{"compound": "Ga3Al3P2As4", "space_group": "#156", "method": "PET-MAD-S 1.6 (machine-learned potential)", "formation energy per atom [eV per atom]": -0.55}
{"compound": "Al", "space_group": "Fm-3m", "experiment": "plasma energy = 12.3 eV (Drude fit to optical data), product of resistivity and mean free path = 7.6 10⁻¹⁶ Ω m² (single crystal, by Fuchs' model, residual resistivity against thickness)", "method": "PBEsol", "electronic density of states near the Fermi level (within about 0.4 eV) [states/eV per atom]": 0.423, "Drude ħω_p (rms average over x, y and z) [eV]": 12.48, "bulk resistivity × MFP, directional mean [10⁻¹⁶ Ω m²]": 4.993}
{"compound": "titanium vanadium oxide (TiVO4)", "space_group": "#119", "method": "PW91", "net magnetization [μB/atom]": 0.16}
{"compound": "ruthenium nickel silicide (RuNiSi4)", "space_group": "#12", "system": "(100)-oriented surface, slab thickness = 6.3 Å", "method": "r2SCAN", "electronic density of states near the Fermi level (within about 0.2 eV) [states/eV per atom]": 0.468}
{"compound": "Hf6ZrTiO16", "space_group": "Amm2", "method": "r2SCAN", "computed band gap E_g [eV]": 3.78}
{"compound": "rhombohedral perovskite KNbO3", "system": "substitutional W on the Nb site (WNb), 1 out of 7", "method": "LDA", "computed widest DOS gap near the Fermi level E_F [eV]": 1.475, "computed electronic gap between occupied and empty levels [eV]": 0.000}
{"compound": "SnHfGe2", "space_group": "R3m", "system": "As substituting for Ge (next to 3 Hf and 1 Sn), 25% As", "method": "PBEsol", "electronic density of states near the Fermi level (within about 0.4 eV) [states/eV per atom]": 0.419}
{"compound": "Ir3Ni2", "space_group": "C2/m", "method": "PBEsol", "cell volume per atom [Å3/atom]": 12.7}
{"compound": "iron nickel boride (FeNiB2)", "space_group": "#31", "system": "(100)-oriented surface, slab thickness = 4.6 Å", "method": "LDA", "remark": "doubtful: it includes the strain energy of another functional's geometry", "surface energy γ [J/m2]": 3.63}
{"compound": "zirconium titanium silicide (ZrTi3Si8)", "space_group": "#8", "system": "neutral Zr-on-Ti antisite (ZrTi) (site 1 of 2), 24-atom host supercell", "method": "PBEsol", "average nearest-neighbor outward relaxation at the defect site [angstrom]": 0.051, "greatest distance moved by any host atom [angstrom]": 0.066}
{"compound": "MoO3-II", "space_group": "P21/m", "system": "sheet, 1 layer", "experiment": "MoO3 (Pnma): electron affinity = 6.4 eV", "method": "PBE", "CBM depth below vacuum [eV]": 6.81}
{"compound": "SnHfGeSiO8", "space_group": "#3", "method": "PBE", "S-wave velocity of the polycrystalline material [km s⁻¹]": 3.708, "Debye temperature (elastic) [K]": 563.0}
{"compound": "AuCuO", "space_group": "Cmme", "system": "neutral O vacancy, 24-atom cell, from the pure elements", "method": "PBE+D3(BJ)", "defect formation energy [eV]": 0.56}
{"compound": "indium aluminum nitride (InAlN2)", "space_group": "#8", "system": "substitutional C on the N site (CN) (site 4 of 6), 1 out of 18", "method": "SevenNet-l3i5 (machine-learned potential)", "energy of substitution [eV]": 3.28}
{"compound": "CdZnAl3GaO8", "space_group": "#160", "method": "PBEsol+U", "hole eff. mass (directional harmonic avg.) [m0]": 1.096, "ΔH_mix relative to CdZnGa4O8 (F-43m) and CdZnAl4O8 (F-43m) [meV per atom]": 3.785}
{"compound": "Cd3InGaGeO8", "space_group": "Cm", "method": "MACE-MPA-0 (machine-learned potential)", "cell volume per atom [Å3/atom]": 13.4}
{"compound": "intermetallic MoRu7", "space_group": "#35", "system": "substitutional Pb on the Mo site (PbMo), 1 out of 4", "method": "PBEsol", "energy of substitution [eV]": 2.07}
{"compound": "osmium cobalt antimonide (OsCoSb4)", "space_group": "#10", "system": "(110)-oriented surface, slab thickness = 5.6 Å", "method": "LDA", "computed band gap E_g [eV]": 0.00}
{"compound": "YOI", "space_group": "P4/nmm", "method": "PBE+D3(BJ)", "cell volume per atom [Å3/atom]": 23.3}
{"compound": "rhombohedral GeSe", "space_group": "#160", "experiment": "GeSe (Pnma): band gap = 1.2 eV (optical)", "method": "rSCAN", "computed band gap E_g [eV]": 0.52}
{"compound": "lutetium ruthenium silicide (LuRu2Si2)", "space_group": "#139", "method": "PBE", "electronic density of states near the Fermi level (within about 0.2 eV) [states/eV per atom]": 0.506}
{"compound": "xenotime YPO4 (110)", "space_group": "#141", "system": "slab thickness = 7.3 Å", "method": "r2SCAN", "surface energy γ [J/m2]": 1.07}
{"compound": "HfWTi2O8", "space_group": "Cmm2", "system": "neutral Ti vacancy (site 2 of 2), 24-atom cell", "method": "PBEsol", "electronic density of states near the Fermi level (within about 0.4 eV) [states/eV per atom]": 0.000}
{"compound": "Ge2SeS", "system": "two-dimensional (2D) nanosheet", "method": "LDA+SOC", "computed band gap E_g [eV]": 1.18}
{"compound": "manganese bromide (MnBr2)", "system": "two-dimensional (2D) nanosheet", "method": "PBE+U", "CBM depth below vacuum [eV]": 3.15}
{"compound": "mercury telluride (HgTe)", "system": "(110) surface slab, approx. thickness 12 Å, S instead of the outermost Te", "method": "HSE06@PBE", "ionization energy [eV]": 5.56}
{"compound": "WSeTe", "system": "neutral Te vacancy (VTe) in a sheet, 36-atom host supercell", "method": "r2SCAN", "remark": "doubtful", "CBM depth below vacuum [eV]": 4.33}
{"compound": "InSb3Te6", "space_group": "#8", "system": "neutral Te vacancy (VTe) (site 5 of 6), pure-element reservoirs, 30-atom supercell", "method": "PBE+D3", "defect formation energy [eV]": 1.46}
{"compound": "MoB", "space_group": "I41/amd", "system": "(110) surface, 4.4 Å film", "method": "SevenNet-0 (machine-learned potential)", "surface energy γ [J/m2]": 2.30}
{"compound": "Ge2SbAlSe5", "space_group": "#156", "system": "two-dimensional (2D) nanosheet, 1-layer slab", "method": "r2SCAN", "remark": "doubtful", "ionization energy [eV]": 5.80}
{"compound": "Sn2Ge5Si", "space_group": "#156", "system": "substitutional In on the Sn site (InSn) (next to 1 Ge and 3 Si), dopant: In, 12.5%", "method": "r2SCAN", "a [angstrom]": 4.142, "unit-cell parameter c [angstrom]": 13.67, "mean dopant–neighbour distance over the 4 closest atoms [angstrom]": 2.570, "relative change in mean atomic volume [%]": -0.125}
{"compound": "indium oxide (In2O3)", "space_group": "#152", "system": "(0001)-oriented surface, slab thickness = 7.4 Å", "experiment": "In2O3 (Ia-3): ionisation energy = 8.15 eV", "method": "AM05", "ionization energy [eV]": 6.56}